Computed values

tetragonal RuAl2 [I4/mmm, no. 139], uniaxial ε_[001] = +2.25%, ε_⊥ = 0
functional: WC
theoretical energy gap: 0.00 eV
measured: unstrained RuAl2 (Fddd): band gap 0.3 eV (polycrystal, 95% dense, Arrhenius fit of resistivity above 500 K)

hexagonal MgHf2C [P6_3/mmc, no. 194], same cell size and shape as MgTi2C
functional: r²SCAN-L
DOS near E_F (about ±0.2 eV): 0.735 states/eV per atom

orthorhombic K3F2Br [Immm, no. 71], +4.5% axial strain in the [100] direction
functional: SG4
average volume per atom: 26.2 A^3/atom

tetragonal AgCuIn2Se4 [I-4, no. 82], sheared by +4.5% between the [001] and [100] axes
functional: LDA
strain energy E_s: 4.243 meV atom⁻¹
shear stress: 1.217 GPa

orthorhombic Pb2SbAsO4I2 [Amm2, no. 38]
functional: MACE-MPA-0+D3(BJ) (machine-learned potential)
Debye temperature derived from elastic moduli: 151.6 K

monoclinic HfZrPtSe6 [Cm, no. 8]
functional: optB88-vdW
remark: doubtful
average electron effective mass: 1.87 m₀

rhombohedral VMo2CrO6 [R3, no. 146], at a pressure of 2 GPa
functional: r2SCAN
remark: without LO-TO splitting
top zone-centre optical mode: 685 cm-1

tetragonal AlBN2 [P-4m2, no. 115]
functional: PET-MAD-S 1.6 (machine-learned potential)
average lattice thermal conductivity at 300 K: 101.1 W/mK
κ_L perpendicular to c at 300 K: 108.8 W/mK
κ_L along the c axis at 300 K: 85.63 W/mK
average lattice thermal conductivity of the isotopically pure crystal at 300 K: 103.5 W/mK

tetragonal ScPt2Ga [I-4m2, no. 119]
functional: HSE06
theoretical energy gap: 0.00 eV

rhombohedral Cs5CuSb2 [R-3m, no. 166]
functional: LDA
average volume per atom: 39.8 A^3/atom

Ga6AsSb5 [P3m1]
functional: PET-OMAD-S (machine-learned potential)
lowest Γ-point phonon frequency excluding acoustic modes (imaginary reported as negative): 28.20 cm-1
average lattice thermal conductivity at 300 K: 15.99 W/mK
κ_L perpendicular to c at 300 K: 16.84 W/mK
κ_L along the c axis at 300 K: 14.28 W/mK
average lattice thermal conductivity of the isotopically pure crystal at 300 K: 16.26 W/mK

hexagonal HfZrB4 [P6/mmm, no. 191]
functional: mBEEF
average volume per atom: 9.9 A^3/atom